Calculated properties

At the r2SCAN+rVV10 level, neutral Se on the Mo site in trigonal MoWSe4 [P-3m1, trigonal] (36-atom simulation cell) (remark: doubtful) shows a net spin magnetization integrated over the cell of 0.400 μ_B and a largest local spin magnetic moment μ_spin of 0.186 μ_B.

At the MACE-MPA-0 (machine-learned potential) level, PdPt5Ga2 [I4/mmm] shows a G_VRH of 61.76 GPa, a Young's modulus (Voigt–Reuss–Hill average) of 167.7 GPa, a max. Γ phonon freq. (computed cell) of 212.2 1/cm, an isotropic Poisson ratio (VRH) of 0.358, a v_L (polycrystal) of 4.107 km/s and a polycrystalline transverse sound velocity of 1.931 km/s.

According to LDA, monoclinic AlGa3P2As2 [Pm, monoclinic] has a volume of 21 Å^3/atom.

According to PBEsol, Cs4SnTeS3 [R3m] (remark: doubtful) has a directionally averaged hole effective mass (harmonic mean) of 1.314 mₑ.

According to r2SCAN, orthorhombic MgZn [Pmma, orthorhombic] (remark: doubtful: the cell and its end members may not have kept one structure) has a mixing energy relative to Mg and Zn in the P63/mmc structure of -76.87 meV atom⁻¹.

According to HSE06@PBE, hexagonal MgZnO2(11-20) surface [P-6m2, hexagonal] (thickness t = 7.0 Å) has an E_vac − E_VBM of 6.2 eV.

At the PET-MAD-S 1.6 (machine-learned potential) level, tetragonal Sc3In2N5 [I4/mmm, tetragonal] shows an elastic constant C44 of 138.4 GPa, an isotropic Poisson ratio (VRH) of 0.225, a v_L (polycrystal) of 7.711 km/s, a polycrystalline transverse sound velocity of 4.596 km/s and a Debye characteristic temperature from elastic data of 664.4 K.

At the r2SCAN level, monoclinic IrPtSi2(010) surface [P21/m, monoclinic] (thickness t = 5.3 Å) shows a DOS within ~0.2 eV of E_F of 0.398 states/eV per atom.

At the LDA level, neutral interstitial H in gray arsenic (32-atom cell, μ_i = μ_i(pure element)) (remark: doubtful: it includes the strain energy of another functional's geometry) shows an energy of formation of 0.9 eV.

According to LDA, orthorhombic In3PAs2 [Imm2, orthorhombic] (remark: doubtful) has a Debye characteristic temperature from elastic data of 251.5 K.

At the SCAN level, a Sb dopant on a Pt site in trigonal PtSeTe [P3m1, trigonal] (x_Sb = 25%) shows a DOS within ~0.4 eV of E_F of 0.365 states/eV per atom.

According to PBEsol, trigonal WMoN2(11-20) surface [P3m1, trigonal] (thickness t = 8.8 Å) (remark: doubtful: it includes the strain energy of another functional's geometry) has a surface energy per unit area of 1.6 J/m².

At the LAK level, a Ga dopant on a Si site (site 1 of 2) in alpha-silicon nitride (substitution level 1/12) (remark: doubtful: the moment doesn't fit the electron count, so bands are partly filled on this k-mesh) shows a net spin magnetization integrated over the cell of 0.500 μ_B and a largest local spin magnetic moment μ_spin of 0.127 μ_B.

At the r2SCAN level, the (11-20) surface of TiMoC2 [R-3m] (9.1 Å film) shows an average nearest-neighbor distance of 2.100 Å, a film thickness measured between the outermost atomic centers of 7.714 Å and a closest atom–atom distance of 2.017 Å.

According to SevenNet-0 (machine-learned potential), Ru substituting for Mo in Mo [Im-3m] (1 in 32) has a substitution energy of -0.4 eV.

According to PBE, orthorhombic MgMn2Ir [Ama2, orthorhombic] (remark: not the ground state) has a net spin moment of 1.9 μ_B/atom.

According to PBEsol, trigonal Hf3CN2(10-10) surface [P-3m1, trigonal] (thickness t = 11.2 Å) (remark: doubtful: it includes the strain energy of another functional's geometry) has a surface energy per unit area of 3.0 J/m².

At the PBEsol level, trigonal MgCd2ZnS4 [P3m1, trigonal] shows a CBM effective mass of 0.16 mₑ.

At the PBE level, monoclinic hafnia(010) surface [P21/c, monoclinic] (thickness t = 5.2 Å) shows a calculated lowest direct band-gap energy E_dir of 1.997 eV. In the lab, bulk HfO2 (monoclinic, P21/c) shows a smallest direct gap of 5.61 eV (powder, 300 K, diffuse reflectance).

At the r2SCAN level, a Bi dopant on a Mo site in orthorhombic Ti3MoCN3 [Amm2, orthorhombic] (substitution level 1/4) (remark: doubtful: it includes the strain energy of another functional's geometry) shows a substitution energy of 5.8 eV.

According to PBEsol, orthorhombic HfTiSi2 [Pmn21, orthorhombic] has a heat of formation of -0.9 eV per atom.

According to rev-vdW-DF2, a free-standing 2D crystal of HfTiS2Se2 has a work function of 5.6 eV.

At the r2SCAN level, ε-dititanium nitride(001) surface (thickness t = 4.5 Å) shows a DOS within ~0.2 eV of E_F of 0.964 states/eV per atom.

At the r2SCAN level, Nb substituting for Ta in L12 TaCo3 [Pm-3m] (1 in 8) shows a DOS within ~0.4 eV of E_F of 0.833 states/eV per atom.

According to HSE06@PBE, orthorhombic In2GaP2As(010) surface [Imm2, orthorhombic] (thickness t = 12.2 Å) has a calculated band gap of 1.7 eV.

According to PBE+D3(BJ), a free-standing 2D crystal of monoclinic W2MoS3Se3 [Cm, monoclinic] (2 ML) has a cleaving energy of 0.6 J/m².

At the PBEsol level, orthorhombic Ru2RhCoAl4 [Cmmm, orthorhombic] shows a volume of 13 Å^3/atom.

At the rev-vdW-DF2 level, hexagonal MoWS4 [P-6m2, hexagonal] (at a (0001) biaxial strain of +1.6%) shows a lattice parameter along the a axis of 3.219 Å and a lattice parameter c of 12.28 Å.

At the PBE level, rhombohedral Y4CdAs4S [R3m, rhombohedral] shows a volume of 33 Å^3/atom.

At the PBE+D3(BJ) level, S substituting for Se in Se [P3121] (1 in 27) shows a calculated largest gap near E_F of 0.468 eV and a calculated HOMO-LUMO energy gap ΔE_HL of 0.468 eV. In the lab, undoped Se (P3121) shows a band gap of 1.8 eV (298 K).

At the PBEsol level, hexagonal Y2Sc2Si3(11-20) surface [P-6m2, hexagonal] (thickness t = 7.1 Å) shows a surface energy per unit area of 1.2 J/m².

According to PET-MAD-S 1.6 (machine-learned potential), tetragonal CaCdF4(101) surface [P4/mmm, tetragonal] (thickness t = 9.5 Å) has a surface energy per unit area of 0.5 J/m².